Simulation summary

crystal; space group; system; theory; remark; result; experimental value
SnHfO4; P-421m; -; DFT (PBEsol); -; volume 12.3 Å³/atom; -
Al4PSb3; Pmm2; -; r2SCAN meta-GGA; -; hole mass (harmonic mean over directions) 0.334 m_e; -
TaNbO5; P21/m; (001)-plane biaxial strain: +2.4%; SevenNet-l3i5 (machine-learned potential); -; "energy relative to the unstrained cell 18.08 meV/atom; mean in-plane stress, positive in tension 8.149 GPa"; -
Ti2Ga3; P4/m; -; r2SCAN meta-GGA; -; volume 15.5 Å³/atom; volume 15.84 Å³/atom (diffraction)
Cd4S3Se; R-3m; -; PET-OMAD-S (machine-learned potential); -; volume 20.4 Å³/atom; -
cubic lanthanum aluminium oxide; Pm-3m; uniaxially strained by -3% along [110]; DFT (PBE); doubtful; hole mass (harmonic mean over directions) 0.924 m_e; -
Nb2AsP; Imm2; uniaxially strained by +1.5% along [010]; optB88-vdW; -; "density of states within about 0.2 eV of the Fermi level 0.201 states/eV per atom; energy relative to the unstrained cell 2.105 meV/atom; uniaxial stress, positive in tension 2.807 GPa"; -
BiMn3F12; Im-3m; -; PBE+U; -; energy of formation -2.72 eV/atom; -
Zr3VC4; Pm-3m; +1% biaxial strain in the (110) plane; DFT-LDA; -; volume 11.7 Å³/atom; -
B1 magnesium monoxide; -; under 9 GPa pressure; rSCAN; -; calculated band gap 6.12 eV; MgO (Fm-3m) at ambient pressure: band gap 7.83 eV
rock-salt tin monophosphide; Fm-3m; -; SCAN; -; "density of states within about 0.2 eV of the Fermi level 0.299 states/eV per atom; mean Fermi velocity 14.69 10⁵ m/s"; -
lanthanum orthotantalate; P-4m2; -; WC; doubtful: it includes the strain energy of another functional's geometry; energy of formation -3.04 eV/atom; -
zinc(II) iodide; P42/nmc; -; r2SCAN+D3(BJ); -; mean electron mass 0.26 m_e; -
Zr2RuN3; P-3m1; -; WC; -; energy of formation -1.42 eV/atom; -
BAl3N4; Cm; -; MACE-MPA-0 (machine-learned potential); -; volume 9.5 Å³/atom; -
Hf3TiO8; Pm-3m; -; PBE+U; -; volume 10.6 Å³/atom; -
Sn2Hg2Se3Te; Pmmm; -; PET-OMat-S (machine-learned potential); -; lowest optical phonon at the zone centre (negative if imaginary) -46.07 cm⁻¹; -
Ge2ZnO3; C2/m; -; DFT-LDA; -; calculated smallest direct gap 2.138 eV; -
VPtSe2Te2; P2/m; cell parameters taken from TaPtSe2Te2; PBE+D3(BJ); -; "density of states within about 0.2 eV of the Fermi level 0.566 states/eV per atom; spin polarisation near the Fermi level 47.00 %; largest spin moment on one atom 1.520 μB"; -
Sn2ZnH6; I4/mmm; -; DFT (PBEsol); -; density of states at the Fermi level 0.123 states/eV per atom; -
Ga2AlB3P6; Amm2; -; DFT-LDA; -; calculated band gap 0.65 eV; -
TiNbS4; Cmmm; -; rev-vdW-DF2; -; density of states at the Fermi level 0.492 states/eV per atom; -
Mo2SiGe3; Amm2; -; RPBE; -; energy of formation -0.13 eV/atom; -
BaCa2S3; P-3m1; -; DFT (PBEsol); -; bulk modulus 55 GPa; -